DFT results

Task: estimate the SevenNet-l3i5 (machine-learned potential) result for K<sub>4</sub>WO<sub>5</sub> (No. 79).
Answer: volume 18.9 Å³/atom

Q: What does PBEsol+D3 give for KPbF<sub>3</sub> (No. 221)?
A: The volume is 21.2 Å³/atom.

Q: What does r2SCAN meta-GGA give for Ba<sub>2</sub>CoNi<sub>3</sub>P<sub>8</sub> (No. 115)?
A: The volume is 17.4 Å³/atom.

Task: estimate the rev-vdW-DF2 result for 6R-TaS<sub>2</sub> (ε_[1-100] = -2.4%, uniaxial).
Answer: volume 18.7 Å³/atom
Measurements on unstrained TaS2 (Fmm2) find a volume of 35.06 Å³/atom (diffraction).